Simulation summary

GGA-PBE predicts that a Br substitutional on S (Br_S) in cubic ordered Mg0.25Cd0.75S (P-43m, No. 215) (1 out of 16) has an a-axis length of 5.924 Å, an average of the 4 shortest interatomic distances from the doping site of 2.875 Å and a change in average atomic volume of 2.777 %. PBE+D3(BJ) predicts that a P substitutional on Se (P_Se) (site 1 of 3) in trigonal HfSSe (P3m1, No. 156) (1 out of 12) has an a-axis length of 3.660 Å, a c-axis lattice parameter of 17.55 Å, an average of the 3 shortest interatomic distances from the doping site of 2.543 Å and a change in average atomic volume of -1.473 %. GGA-PBE predicts that rhombohedral ordered Sc0.5Al0.5N (R-3m, No. 166) has an a-axis length of 3.057 Å, a c-axis lattice parameter of 14.82 Å, a volumetric mass density of 4.149 g/cc, a ⟨dNN⟩ of 2.128 Å and an average distance d_avg from Al to the 6 nearest atoms of 2.100 Å. GGA-PBEsol predicts that monoclinic TiSi2 (C2/c, No. 15) has an a-axis length of 3.520 Å, a b-axis length of 13.36 Å and a c-axis lattice parameter of 3.563 Å. PBE+D3(BJ) gives an I substitutional on Se (I_Se) (site 1 of 3) in trigonal ordered GaSe0.75S0.25 (P3m1, No. 156) (8.33% I substitution) an a-axis length of 3.767 Å, a c-axis lattice parameter of 15.90 Å, an average of the 3 shortest interatomic distances from the doping site of 2.784 Å and a change in average atomic volume of 2.177 %. GGA-PBEsol gives As substituting for Sb in half-Heusler NbCoSb (F-43m) (1 in 8) an a-axis length of 5.872 Å, an average of the 4 shortest interatomic distances from the doping site of 2.346 Å and a change in average atomic volume of -1.373 %. PBE+D3(BJ) gives In2GaTe4 (P3m1) an a-axis length of 4.321 Å, a c-axis lattice parameter of 14.30 Å, a volumetric mass density of 5.813 g/cc, a ⟨dNN⟩ of 2.781 Å and an average interlayer spacing of 14.30 Å. GGA-PBE predicts that a Ba substitutional on Rb (Ba_Rb) (17-fold site) in rhombohedral Rb4Au7Sn2 (R-3m, No. 166) (1 out of 8) has an a-axis length of 6.906 Å, a c-axis lattice parameter of 29.82 Å, an average of the 17 shortest interatomic distances from the doping site of 3.906 Å and a change in average atomic volume of -0.538 %. GGA-PBE gives rhombohedral NaRhO2 (R-3m, No. 166) an a-axis length of 3.158 Å, a c-axis lattice parameter of 15.50 Å, a volumetric mass density of 5.876 g/cc, a ⟨dNN⟩ of 2.167 Å and an average distance d_avg from Na to the 6 nearest atoms of 2.403 Å. Experimentally, it has a = 3.097, c = 15.527 Å (diffraction). GGA-PBE predicts that P substituting for N in delta′-NbN (P63/mmc) (12.5% P) has an a-axis length of 3.048 Å, a c-axis lattice parameter of 5.669 Å, an average of the 6 shortest interatomic distances from the doping site of 2.356 Å and a change in average atomic volume of 6.435 %. r²SCAN predicts that sillimanite (Al2SiO5) (Pnma, No. 62) has an a-axis length of 7.671 Å, a b-axis length of 5.768 Å and a c-axis lattice parameter of 7.497 Å. When it is measured, a = 7.673, b = 5.768, c = 7.484 Å (diffraction, on the paper's own axes). GGA-PBEsol gives a Sn substitutional on In (Sn_In) in delafossite CuInO2 (25% Sn substitution) an a-axis length of 3.328 Å, a c-axis lattice parameter of 17.41 Å, an average of the 6 shortest interatomic distances from the doping site of 2.144 Å and a change in average atomic volume of 1.646 %. r²SCAN predicts that Zr2CSn MAX phase (P63/mmc) has an a-axis length of 3.382 Å and a c-axis lattice parameter of 14.61 Å. When it is measured, a = 3.35, c = 14.57 Å (MAX phase). GGA-PBE predicts that orthorhombic PtPdGe2 (Pmn21, No. 31) has an a-axis length of 3.694 Å, a b-axis length of 5.815 Å and a c-axis lattice parameter of 6.235 Å. GGA-PBEsol gives RuRhCoAl3 (Amm2) an a-axis length of 2.950 Å, a b-axis length of 4.130 Å and a c-axis lattice parameter of 12.37 Å. GGA-PBEsol predicts that trigonal ordered Cd0.5Hg0.5Se (P3m1, No. 156) has an a-axis length of 4.329 Å and a c-axis lattice parameter of 7.068 Å.